DFT results

| Formula | Symmetry | System | Functional | Volume per atom [Å^3/atom] | experiment |
|---|---|---|---|---|---|
| CaAgGa3 | I-4m2, No. 119 | - | r²SCAN | 19.9 | - |
| Y2Mn2Ga2B | C2/m | - | r²SCAN | 16.7 | - |
| Ti6NbAl5 | P2/m | at 8 GPa | r²SCAN | 15.4 | - |
| zinc-blende magnesium selenide | - | - | DFT-LDA | 25.9 | - |
| Co2Zn2CdSn | Amm2, No. 38 | - | MACE-MPA-0 (machine-learned potential) | 17.3 | - |
| dicobalt phosphide | Fm-3m, No. 225 | - | SevenNet-l3i5 (machine-learned potential) | 11.6 | Co2P (Pnma): volume = 10.92 Å³/atom (diffraction) |
| CaY3Zn8 | R3m, No. 160 | - | PET-OMAD-S (machine-learned potential) | 18.4 | - |
| Bi2SbGaS6 | R3m | at 1.5 GPa | SevenNet-l3i5+D3(BJ) (machine-learned potential) | 22.1 | - |
| bismuth-IV | - | biaxially strained by -1.5% in the (010) plane | GGA-PBEsol | 30.4 | unstrained Bi (R-3m): volume = 35.39 Å³/atom (diffraction) |
| YHf2Al4 | I4/mmm, No. 139 | - | SOGGA | 19.7 | - |
| Cd2STe | R3m, No. 160 | R3m ordering, 12% unlike pairs | BEEF-vdW | 31.7 | - |
| Mn16SiGe | C2/m | - | r²SCAN | 10.7 | - |